Simulation summary

When AuRb (space group Fm3̄m) is calculated with DFT (r2SCAN), the volume per atom is 42.1 Å3/atom. In experiments on AuRb (Pm-3m), the volume is 34.64 Å³/atom (diffraction). When the (11-20) surface of NiTe (space group R3m) (no spin) is calculated with DFT (r2SCAN), the specific surface energy is 0.51 J/m2.